Calculated properties

CuAgB2S2Se2 [C2, #5], under biaxial strain of +1.6% in the (010) plane, other dimensions fixed / HLE17 / calculated smallest direct gap 2.750 eV
Mg2HgZn5Se8 [P3m1, #156], uniaxial [11-20] strain of -1.5% / SevenNet-0 (machine-learned potential) (remark: without LO-TO splitting) / highest zone-center phonon 279 cm⁻¹
LaZnAs [P6_3/mmc, #194] / DFT (PBEsol) (remark: without LO-TO splitting) / highest zone-center phonon 246 cm⁻¹
CrAg3Se4 [P-43m] / TASK / magnetic moment 0.13 μB per atom
Hf4ZnGaC2 [P-6m2, #187] / hybrid DFT (HSE06) / formation energy -0.74 eV per atom
Ta2Nb2Co4SiGe3 [I-42m, #121] / DFT (PBEsol) / electron effective mass 0.26 electron masses
Y4Bi3Sb [Cmmm, #65] / DFT (LDA) / calculated band gap 0.00 eV
ZrMo3B4 [Pmm2, #25] / DFT (r2SCAN) / density 7.964 g/cm³ / mean distance to the nearest neighbour 2.097 Å / lattice constant a 3.120 Å / lattice constant b 3.219 Å / lattice constant c 8.768 Å / mean distance from the Mo site to its first shell of neighbours 2.362 Å
AuGeP [P3m1, #156] / DFT (PBEsol) / volume 17.2 Å³ per atom
BeCu2BrCl3 [Cm, #8], under biaxial strain of -2.4% in the (010) plane, other dimensions fixed / hybrid DFT (HSE06) / calculated band gap 3.94 eV
Au2AgZn4 [R-3m], on the lattice of Au2CuZn4 / DFT (LDA) / calculated band gap 0.00 eV
Al8P5Sb3 [Pm, #6], under biaxial strain of +2.25% in the (010) plane / DFT (PBEsol) / lowest optical phonon at the zone centre (negative if imaginary) 40.76 cm⁻¹
Hf2Zr2C [P4/mmm, #123] / BEEF-vdW / volume 19.4 Å³ per atom
ScIn3Bi2O4 [Amm2] / r2SCAN+rVV10 (remark: doubtful: the cell and its end members may not have kept one structure) / energy of mixing from Sc2BiO2 and In2BiO2 in the I4/mmm structure 7.063 meV/atom
YAu5 [P6/mmm] / TM / volume 19.9 Å³ per atom
Sn7C [Amm2, #38] / DFT (PBEsol) / density of states within about 0.2 eV of the Fermi level 0.298 states/eV per atom
L12 TiIr3 [Pm-3m, #221] / DFT (r2SCAN) / bulk modulus 321 GPa
SrFeN [P4/nmm] / HSE12s / calculated band gap 0.00 eV
TaIrSi [F-43m, #216] / hybrid DFT (HSE06) / electron effective mass 0.27 electron masses
2H-TaS2 [P6_3/mmc, #194] / rVV10 / volume 19.8 Å³ per atom; vs lab value: volume 19.18 Å³/atom (diffraction)
anti-Ruddlesden-Popper Ca4Sb2O [I4/mmm] / DFT (PBEsol) / bulk modulus 53 GPa
Cu2Sc2STe3 [C2, #5], under biaxial strain of +1.5% in the (100) plane, other dimensions fixed / DFT (r2SCAN) / energy relative to the unstrained cell 3.860 meV/atom / mean in-plane stress, positive in tension 1.685 GPa
Cu4BP [P4/mmm, #123], lattice parameters set to Ni4BP values / hybrid DFT (HSE06) / density of states within about 0.2 eV of the Fermi level 0.304 states/eV per atom
VCuAl [P4/nmm] / DFT (PBEsol) / bulk modulus 152 GPa